First-principles data

compound & symmetry & method & result & measured \\
\hline
LiYRuH6 & F-43m & AFQMC on the volume (with the RPA's size correction and r²SCAN's curve) & bulk modulus by AFQMC 75.9 GPa; volume by AFQMC 8.76 Å³ per atom & - \\
calcite-type magnesium carbonate & - & AFQMC on the volume (with the RPA's size correction) & bulk modulus by AFQMC 116.3 GPa; volume by AFQMC 9.29 Å³ per atom; correction by AFQMC to the volume 0.1 % & bulk modulus 114 GPa (magnesite), volume 9.31 Å³/atom (297 K, diffraction) \\
AlBaN$_{7}$O$_{2}$Si$_{5}$ & P1, #1 & AFQMC on the volume (with the RPA's size correction) & bulk modulus by AFQMC 158.8 GPa; volume by AFQMC 12.25 Å³ per atom; correction by AFQMC to the volume 0.2 % & - \\
magnesium orthogermanate & Fd$\bar{3}$m, #227 & AFQMC on the volume (with the RPA's size correction) & bulk modulus by AFQMC 180 GPa; volume by AFQMC 10.04 Å³ per atom; correction by AFQMC to the volume 0.2 % & bulk modulus 179 GPa (spinel, single crystal, 298 K, adiabatic), volume 10.01 Å³/atom (diffraction) \\
BeN$_{4}$Si$_{2}$Zn & I$\bar{4}$, #82 & AFQMC on the volume (with the RPA's size correction) & bulk modulus by AFQMC 215 GPa; volume by AFQMC 9.34 Å³ per atom; correction by AFQMC to the volume 0.6 % & - \\
Y2SeS2 & Immm & AFQMC on the volume (with the RPA's size correction) & bulk modulus by AFQMC 52.7 GPa; volume by AFQMC 27.22 Å³ per atom; correction by AFQMC to the volume -1.6 % & - \\
ordered Mg$_{0.5}$Cd$_{0.5}$TiO$_{3}$ & R3, #146 & AFQMC on the volume (with the RPA's size correction) & bulk modulus by AFQMC 163.2 GPa; volume by AFQMC 10.92 Å³ per atom; correction by AFQMC to the volume -0.5 % & - \\
calcium magnesium antimonide CaMg$_{2}$Sb$_{2}$ & P$\bar{3}$m1, #164 & AFQMC on the volume (with the RPA's size correction) & bulk modulus by AFQMC 43.9 GPa; volume by AFQMC 28.13 Å³ per atom; correction by AFQMC to the volume -1.2 % & volume 28.51 Å³/atom (diffraction) \\
CdInAlSe4 & I-4 & AFQMC on the volume (with the RPA's size correction) & bulk modulus by AFQMC 35.6 GPa; volume by AFQMC 27.09 Å³ per atom; correction by AFQMC to the volume -3.3 % & - \\
O$_{6}$Sr$_{2}$TeZn & C2/m, #12 & AFQMC on the volume (with the RPA's size correction) & bulk modulus by AFQMC 146.5 GPa; volume by AFQMC 12.50 Å³ per atom; correction by AFQMC to the volume -0.6 % & - \\
ScAl2CON & R-3m & AFQMC on the volume (with the RPA's size correction and r²SCAN's curve) & bulk modulus by AFQMC 188.4 GPa; volume by AFQMC 11.18 Å³ per atom & - \\
AgZn2AlTe4 & I-42m & AFQMC on the volume (with the RPA's size correction) & bulk modulus by AFQMC 53.6 GPa; volume by AFQMC 29.34 Å³ per atom; correction by AFQMC to the volume -1.0 % & - \\
Ca$_{2}$FSb & Pmmn, #59 & AFQMC on the volume (with the RPA's size correction) & bulk modulus by AFQMC 47.9 GPa; volume by AFQMC 25.27 Å³ per atom; correction by AFQMC to the volume -0.3 % & - \\
calcium titanium tin oxide CaTi$_{2}$SnO$_{6}$ & Amm2, #38 & AFQMC on the volume (with the RPA's size correction) & bulk modulus by AFQMC 70.4 GPa; volume by AFQMC 12.74 Å³ per atom; correction by AFQMC to the volume -0.7 % & - \\
ZnBe3Te4 & P-43m & AFQMC on the volume (with the RPA's size correction) & bulk modulus by AFQMC 57.8 GPa; volume by AFQMC 23.87 Å³ per atom; correction by AFQMC to the volume -1.0 % & - \\
magnesium aluminum hydride MgAlH$_{5}$ & C222$_{1}$, #20 & AFQMC on the volume (with the RPA's size correction) & bulk modulus by AFQMC 51.6 GPa; volume by AFQMC 8.76 Å³ per atom; correction by AFQMC to the volume -1.5 % & - \\